HSE06 gives IrSn2 (space group Fm-3m, no. 225) a calculated electronic band gap of 0.00 eV. When it is measured, the band gap is 0 eV (a metal, no gap).
HSE06 gives HfRuSb (space group F-43m) a DOS within ~0.4 eV of EF of 0.879 states/eV per atom.
AM05 gives SrCaPb2Te4 (space group P2/m, no. 10) a calculated maximum gap around the Fermi energy of 1.467 eV and a calculated gap between the highest occupied and lowest unoccupied levels of 1.467 eV.
PBEsol gives Sc2PBi (space group R-3m, no. 166) an incompressibility of 82 GPa.
HSE06 predicts that the HfAg3(100) surface (space group P4/nmm, no. 129) (9.6 Å film) has a DOS within ~0.2 eV of EF of 0.309 states/eV per atom.
r²SCAN predicts that an aluminum atom occupying an antimony lattice site in YGa2Sb (space group P4/mmm, no. 123) (1 in 8) has a DOS within ~0.4 eV of EF of 0.370 states/eV per atom.
WC predicts that a two-dimensional structure of SnGeSb4Te8 has a conduction band minimum below the vacuum level of 4.34 eV.
HSE06 predicts that a neutral selenium vacancy defect (site 2 of 3) in CsAgPSe3 (space group P2_1/c, no. 14) (24-atom cell, from the pure elements) (remark: doubtful: it includes the strain energy of another functional's geometry) has an E_f of 0.92 eV.
MACE-MPA-0+D3(BJ) (machine-learned potential) gives a copper atom occupying a selenium lattice site (site 1 of 3) in hafnium triselenide (space group P2_1/m, no. 11) (1 in 24) a substitution energy of 1.33 eV.
PBEsol+DMFT gives Hf2ZrNbS8 (space group P3m1, no. 156) a largest local d moment surviving at long times in the paramagnet of 0.269 μ_B and a max. d-shell μ_inst of 1.691 μ_B.
PBEsol gives YPdGa2 (space group Cmcm, no. 63) a cell volume per atom of 17.9 Å^3/atom.
LDA predicts that a neutral indium antisite on the selenium site (site 3 of 4) in InGa3Te2Se2 (space group P3m1, no. 156) (48-atom cell) (remark: doubtful: the moment doesn't fit the electron count, so bands are partly filled on this k-mesh) has a total spin magnetic moment of the cell of 0.722 μ_B and a maximum atom-resolved spin moment of 0.194 μ_B.
HISS predicts that the Pt4Pd4Bi(100) surface (space group I4/mmm, no. 139) (8.5 Å film) (remark: doubtful: it includes the strain energy of another functional's geometry) has a surface energy γ of 1.49 J m⁻².
PBEsol gives thortveitite-type erbium disilicate a cell volume per atom of 12.8 Å^3/atom. Experiment gives Er2Si2O7 (P21/c) a volume of 12.69 Å³/atom (diffraction).
HSE06 gives an arsenic atom occupying a selenium lattice site (site 1 of 5) in Ge8SSe7 (space group Cm, no. 8) (1 in 14) a calculated maximum gap around the Fermi energy of 1.133 eV and a calculated gap between the highest occupied and lowest unoccupied levels of 0.000 eV.
PBEsol predicts that a mercury atom occupying a gold lattice site in K4AuCuAs2 (space group C2/m, no. 12) (1 in 4) (remark: doubtful) has a total spin magnetic moment of the cell of 0.500 μ_B and a maximum atom-resolved spin moment of 0.039 μ_B.